Calculated properties

Task: estimate the DFT-PBEsol result for hexagonal La2O3 (space group P-3m1).
Answer: average volume per atom 16.0 Å³ per atom
In the lab, La2O3 (Ia-3) shows a volume of 18.62 Å³/atom (diffraction).

Task: estimate the PBE+U result for Ba4Pb3CrO12 (space group P2/m, #10).
Answer: maximum local spin moment 2.170 μB

Q: What does GFN1-xTB (tight binding) give for ZrSi5N8 (space group Pm, #6) ((010) in-plane biaxial strain of +3%)?
A: The energy difference ΔE with respect to the unstrained lattice is 20.62 meV/atom and the average in-plane normal stress (+ tensile, − compressive) is 9.032 GPa.

Task: estimate the DFT-PBEsol result for ScTaN2 (space group P6_3/mmc, #194).
Answer: unit-cell edge length a 3.044 angstrom, length of lattice vector c 10.51 angstrom, theoretical density 10.00 g/cm^3 and avg. NN distance rNN 2.193 angstrom
As measured, it has a = 3.053, c = 10.569 Å (ScMN2-type (inverse MAX phase), powder X-ray diffraction).

Q: What does LAK give for Ba2HfZrO6 (space group Fm-3m, #225) (external pressure of 3 GPa)?
A: The average volume per atom is 14.7 Å³ per atom.

Q: What does DFT-PBEsol give for NaGaSeTe (space group P4mm, #99)?
A: The E_f is -0.36 eV per atom.

Q: What does PET-OMat-S+D3(BJ) (machine-learned potential) give for Ga2AlBAs4 (space group Pm, #6)?
A: The G_VRH is 47.33 GPa and the E_VRH is 118.0 GPa.

Q: What does DFT (r2SCAN) give for Al3In (space group Pm-3m, #221)?
A: The lowest zone-center optical phonon frequency (negative if imaginary) is 92.73 cm⁻¹.

Task: estimate the PBE+D3 result for Rb2Sn2H5Br (space group P4/mmm, #123) (remark: doubtful).
Answer: mean density of states in a window of roughly ±0.2 eV centred on EF 0.063 states/eV per atom

Q: What does GLLB-SC give for palladium thiophosphate (Pd3P2S8) (space group P-3m1, #164) (+3% uniaxial strain parallel to [1-100])?
A: The hole conductivity effective mass (directional harmonic mean) is 1.563 m_0.

Task: estimate the PET-OMat-S (machine-learned potential) result for Nb3Au (space group Pm-3n, #223).
Answer: E_f -0.10 eV per atom

Q: What does DFT-PBE give for In5PSb4 (space group R3m, #160) (-0.75% uniaxial strain parallel to [0001])?
A: The average volume per atom is 34.3 Å³ per atom.

Task: estimate the DFT-PBE result for Rh21Pd6Ni (space group P4mm, #99).
Answer: net magnetic moment μ 0.07 μB/atom

Q: What does DFT-PBEsol give for GePbCSn (space group P3m1)?
A: The average volume per atom is 21.8 Å³ per atom.

Task: estimate the hybrid DFT (HSE06) result for CuScSiO4 (space group I2_12_12_1, #24) (external pressure of 3 GPa).
Answer: theoretical electronic band gap 3.02 eV

Q: What does RPBE give for Ba2MnMoO6 (space group Fm-3m, #225)?
A: The maximum local spin moment is 3.648 μB.
Experimentally, it has an ordered moment of 3.87 μB (for Mn, 1.5 K, neutron powder diffraction).